orthorhombic NaSbO$_{3}$ (sodium antimonate) (Cmcm), -2% uniaxial strain along [010] | DFT (r2SCAN) | cell length a: 7.643 Å | lattice constant b: 7.563 Å | c lattice constant: 7.794 Å | mass density: 5.683 g cm⁻³ | ⟨d$_{NN}$⟩: 2.042 Å | shortest bond length from Sb to its first coordination sphere: 1.949 Å; vs observed: unstrained NaSbO3 (brizziite, R-3): density 4.82 g/cm³ (specific gravity)
tetragonal BaLa$_{2}$Nb$_{2}$O$_{9}$ (I4/mmm) | r²SCAN+D3(BJ) | electron effective mass m*: 0.46 m_e
rhombohedral Nb$_{5}$CN$_{4}$ (R-3m), at 3 GPa | DFT (r2SCAN) | volumetric strain: -0.937 %
tetragonal Ca$_{2}$Au$_{4}$Zn$_{3}$Ga (P-4m2) | DFT (r2SCAN) | cell volume per atom: 20 Å3/atom
rhombohedral KBa$_{2}$O$_{6}$Br (R-3) | DFT-PBEsol | θ$_{D}$ from elastic constants: 280.9 K
La4InSbSe2 (P2/m) | DFT-PBEsol | electronic density of states near the Fermi level (within about 0.2 eV): 0.525 states/eV per atom | G$_{H}$: 27.14 GPa | isotropic Young's modulus in the Voigt–Reuss–Hill (VRH) scheme: 70.97 GPa | Hill-averaged Poisson ratio: 0.307 | polycrystalline longitudinal sound velocity: 3.883 km/s | S-wave velocity of the polycrystalline material: 2.047 km/s
trigonal Mo$_{2}$STe$_{3}$ (P-3m1), P3m1 order with 14% unlike pairs | LAK (remark: doubtful: a label or description may not fit the structure that was computed) | computed band gap: 0.0 eV
monoclinic Ta$_{2}$IrNi$_{8}$ (C2/m) | DFT (r2SCAN) | cell length a: 13.22 Å | lattice constant b: 3.636 Å | c lattice constant: 5.665 Å | mass density: 12.86 g cm⁻³ | ⟨d$_{NN}$⟩: 2.495 Å | conventional unit-cell parameter β: 103.9 degrees
monoclinic Mo$_{4}$Mn$_{5}$CrCo$_{2}$ (C2/m) | mBEEF | electronic density of states near the Fermi level (within about 0.4 eV): 1.070 states/eV per atom
Ti2RuNi2Si5 (I4mm), I4mm order with 56% unlike pairs | SevenNet-l3i5 (machine-learned potential) (remark: doubtful: it relaxed to a cell whose proportions differ from the given one's by over 8%) | cell volume per atom: 13 Å3/atom
ZrRuCoIn (F-43m) | HISS (remark: doubtful) | computed minimum vertical band gap: 0.377 eV
rhombohedral LaHgSbS (R-3m), -2.4% biaxial strain in the (0001) plane | DFT (r2SCAN) | strain energy per atom: 13.26 meV atom⁻¹ | avg. in-plane stress (+ = tension): -3.038 GPa
tetragonal ZrCuGe (I4/mmm) | PET-OMat-S (machine-learned potential) | G$_{H}$: 71.05 GPa | isotropic Young's modulus in the Voigt–Reuss–Hill (VRH) scheme: 179.5 GPa | single-crystal elastic constant C11: 201.7 GPa | single-crystal elastic constant C12: 105.0 GPa | single-crystal elastic constant C13: 70.80 GPa | single-crystal elastic constant C33: 240.4 GPa
Ti6IrPt (Pm-3) | SevenNet-l3i5 (machine-learned potential) | formation energy per atom: -0.6 eV per atom
tetragonal In$_{2}$GaPBi$_{2}$ (I-4m2), +1.2% shear strain between [001] and [110] | PET-OMAD-S (machine-learned potential) | strain energy per atom: 0.385 meV atom⁻¹ | tangential stress: 0.314 GPa
orthorhombic In$_{4}$AlP$_{4}$Sb (Imm2), at 1 GPa | GFN1-xTB (tight binding) | cell volume per atom: 26 Å3/atom
tetragonal PdPt$_{2}$Al (P4/mmm) | EAM (force field) | G$_{H}$: 58.70 GPa | isotropic Young's modulus in the Voigt–Reuss–Hill (VRH) scheme: 162.3 GPa | single-crystal elastic constant C11: 285.4 GPa | single-crystal elastic constant C12: 202.5 GPa | single-crystal elastic constant C13: 202.6 GPa | single-crystal elastic constant C33: 278.6 GPa
MgZnSiAl2 (I4mm), +3% uniaxial strain along [110] | vdW-DF2 | electronic density of states near the Fermi level (within about 0.2 eV): 0.323 states/eV per atom
rhombohedral CdHg$_{2}$Zn$_{2}$S$_{5}$ (R3m) | SevenNet-l3i5 (machine-learned potential) | lowest optical phonon frequency at Γ (imaginary shown as negative): 14.61 cm-1
monoclinic Li$_{4}$CrFe$_{3}$O$_{8}$ (P2/m), -0.8% biaxial strain in the (001) plane | DFT (r2SCAN) | highest spin moment of any atom: 4.104 μB | strain energy per atom: 1.572 meV atom⁻¹ | avg. in-plane stress (+ = tension): -3.218 GPa
cubic Li$_{9}$NTe$_{3}$ (Pm-3m) | DFT (r2SCAN) | direction-averaged hole mass m$_{h}$ (harmonic mean): 0.548 m_e | median ħω of optical transitions: 5.762 eV
tetragonal VNiGe (P4/nmm) | DFT-PBEsol | formation energy per atom: -0.3 eV per atom
calcite-type indium borate, +2% uniaxial strain along [1-100] | PET-OMat-S (machine-learned potential) | cell volume per atom: 11 Å3/atom; vs observed: unstrained InBO3 (R-3c): volume 10.36 Å³/atom (296 K, diffraction)
orthorhombic SrCu$_{2}$O$_{3}$ (Cmmm) | DFT-PBEsol | formation energy per atom: -1.3 eV per atom